{"formula": "In4SeS3", "sg": "P3m1", "xc": "HSE06@PBE", "calculated energy band gap [eV]": 1.42}
{"formula": "luzonite-type Ga0.75In0.25N", "expt.": "Ga0.75In0.25N (alloy, wurtzite, P63mc): band gap = 2.71 eV (film, spectroscopic ellipsometry)", "xc": "DFT (PBEsol)", "calculated energy band gap [eV]": 0.98}
{"formula": "monoclinic ordered Sn0.5Ge2.5N4", "sg": "No. 6", "case": "(001) plane strained biaxially by -3.6%", "xc": "HSEsol", "calculated energy band gap [eV]": 3.09}
{"formula": "monoclinic In4N3Cl3", "sg": "No. 8", "case": "(001) plane strained biaxially by -0.5%", "xc": "HSE06@PBE", "remark": "doubtful: the step to a band edge, which was taken from another method's bands, may not hold here", "calculated energy band gap [eV]": 0.59}
{"formula": "monoclinic Ta5TiC2N4", "sg": "No. 8", "xc": "DFT (PBE)", "calculated energy band gap [eV]": 0.00}
{"formula": "cubic PbTiO3", "xc": "DFT (PBEsol)", "calculated energy band gap [eV]": 1.55}
{"formula": "K2SnCl6", "sg": "P4/mnc", "case": "on the lattice of K2SnBr6", "xc": "HSE06@PBE", "calculated energy band gap [eV]": 4.09}
{"formula": "orthorhombic W2TeO9", "sg": "No. 65", "xc": "DFT-LDA", "calculated energy band gap [eV]": 0.48}
{"formula": "hexagonal In2SbF", "sg": "No. 187", "case": "under 1 GPa", "xc": "DFT-LDA", "calculated energy band gap [eV]": 0.00}
{"formula": "cubic perovskite KNbO3", "case": "(001) plane strained biaxially by +1%", "xc": "HSE06 hybrid DFT", "calculated energy band gap [eV]": 2.68}
{"formula": "beta-CsPbI3", "case": "ε_biax = -4.5% in the (001) plane, all other strains zero", "xc": "vdW-DF2", "calculated energy band gap [eV]": 1.39}
{"formula": "Ge2CO2", "case": "freestanding sheet, biaxial strain ε∥ = -1.5%", "xc": "GLLB-SC", "calculated energy band gap [eV]": 3.72}